{"compound": "2H-ZnS", "method": "GLLB-SC", "hole effective mass (harmonic mean over directions) [m0]": 0.456, "measured": "hole mass 0.49 m_e (in the basal plane, top)"}
{"compound": "ScGaN2", "space_group": "R-3m", "method": "DFT-PBEsol", "remark": "doubtful", "hole effective mass (harmonic mean over directions) [m0]": 0.684}
{"compound": "Sn2GeSi", "space_group": "P-4m2", "method": "MS2", "hole effective mass (harmonic mean over directions) [m0]": 0.066}
{"compound": "Ga3AlP4", "space_group": "I-42m", "method": "GLLB-SC", "hole effective mass (harmonic mean over directions) [m0]": 0.280}
{"compound": "Sr4Te3S", "space_group": "Pm-3m", "method": "DFT-PBEsol", "hole effective mass (harmonic mean over directions) [m0]": 0.343, "Voigt–Reuss–Hill shear modulus [GPa]": 23.83, "Hill Young's modulus EH [GPa]": 59.23, "highest Gamma-point phonon wavenumber of the calculated cell [1/cm]": 148.1, "ΔH_mix relative to SrS (Fm-3m) and SrTe (Fm-3m) [meV atom⁻¹]": 68.97, "polycrystalline Poisson's ratio ν (Hill average)": 0.243}
{"compound": "YScInN3 (yttrium scandium indium nitride)", "space_group": "No. 107", "method": "LDA (VWN)", "hole effective mass (harmonic mean over directions) [m0]": 0.380}
{"compound": "Zr2N2S", "space_group": "No. 164", "system": "+1% biaxial strain in the (0001) plane", "method": "DFT (LDA)", "hole effective mass (harmonic mean over directions) [m0]": 0.419}
{"compound": "Cu3TaS4 (copper tantalum sulfide)", "space_group": "No. 121", "method": "DFT-r2SCAN", "remark": "doubtful", "hole effective mass (harmonic mean over directions) [m0]": 1.915}
{"compound": "ordered Sc0.5Ga0.25Al0.25N", "space_group": "No. 160", "method": "DFT-PBE", "hole effective mass (harmonic mean over directions) [m0]": 0.640}
{"compound": "HfSiC2", "space_group": "P3m1", "method": "DFT (LDA)", "hole effective mass (harmonic mean over directions) [m0]": 0.790}
{"compound": "ordered SrMo0.5W0.5O4", "space_group": "No. 82", "method": "DFT-r2SCAN", "hole effective mass (harmonic mean over directions) [m0]": 2.485}
{"compound": "6H-SiC", "system": "+3% uniaxial strain along [0001]", "method": "DFT-PBEsol", "hole effective mass (harmonic mean over directions) [m0]": 0.693, "strain energy Es [meV atom⁻¹]": 14.66, "applied uniaxial stress (σ > 0 for tension) [GPa]": 15.16, "measured": "unstrained SiC (6H, P63mc): hole mass 1 m_e (single overall value)"}
{"compound": "ordered Hg0.5Zn0.5S", "space_group": "No. 156", "method": "DFT-PBEsol", "hole effective mass (harmonic mean over directions) [m0]": 0.171, "Voigt–Reuss–Hill shear modulus [GPa]": 22.32, "Hill Young's modulus EH [GPa]": 60.21, "single-crystal elastic constant C11 [GPa]": 91.07, "single-crystal elastic constant C12 [GPa]": 50.78}
{"compound": "Tl2NaRhF6 (thallium sodium rhodium fluoride)", "space_group": "No. 225", "method": "SCAN", "remark": "doubtful", "hole effective mass (harmonic mean over directions) [m0]": 8.318}
{"compound": "ZnTe", "space_group": "F-43m", "system": "at 1 GPa", "method": "WC", "hole effective mass (harmonic mean over directions) [m0]": 0.184, "measured": "ZnTe (F-43m) at ambient pressure: hole mass 0.65 m_e (298 K)"}
{"compound": "zinc-blende BeS", "space_group": "F-43m", "system": "at 9 GPa", "method": "WC", "hole effective mass (harmonic mean over directions) [m0]": 0.437}
{"compound": "cubic SrF2", "space_group": "Fm-3m", "system": "+1.5% biaxial strain in the (110) plane, other dimensions held", "method": "DFT-r2SCAN", "remark": "doubtful", "hole effective mass (harmonic mean over directions) [m0]": 2.299}
{"compound": "ordered Sc0.5Al0.5N", "space_group": "No. 160", "system": "+1% uniaxial strain along [1-100]", "method": "DFT-PBEsol", "remark": "doubtful", "hole effective mass (harmonic mean over directions) [m0]": 2.121}
{"compound": "GaAs (gallium arsenide)", "method": "PBE+D3(BJ)", "hole effective mass (harmonic mean over directions) [m0]": 0.065, "measured": "hole mass 0.5 m_e (averaged)"}
{"compound": "Al3P2Sb", "space_group": "No. 119", "system": "-0.8% biaxial strain in the (001) plane", "method": "RPBE", "remark": "doubtful", "hole effective mass (harmonic mean over directions) [m0]": 0.377}
{"compound": "tetragonal PbTiO3", "space_group": "No. 99", "system": "+1% biaxial strain in the (001) plane", "method": "DFT-PBEsol", "hole effective mass (harmonic mean over directions) [m0]": 0.479, "Voigt–Reuss–Hill shear modulus [GPa]": 49.38, "Hill Young's modulus EH [GPa]": 124.6, "single-crystal elastic constant C11 [GPa]": 242.8, "single-crystal elastic constant C12 [GPa]": 99.71, "measured": "unstrained PbTiO3 (P4mm): Young's modulus 81 GPa (298 K); unstrained PbTiO3 (perovskite, P4mm): C11 235 GPa (300 K, Brillouin scattering), C12 97 GPa (300 K, Brillouin scattering)"}
{"compound": "ordered AlAs0.5Sb0.5", "space_group": "No. 115", "system": "at 2 GPa", "method": "WC", "hole effective mass (harmonic mean over directions) [m0]": 0.196}
{"compound": "CaO (calcium oxide)", "method": "GLLB-SC", "hole effective mass (harmonic mean over directions) [m0]": 0.815}
{"compound": "KS3Br", "space_group": "No. 160", "method": "PBEsol+D3(BJ)", "remark": "doubtful", "hole effective mass (harmonic mean over directions) [m0]": 4.018}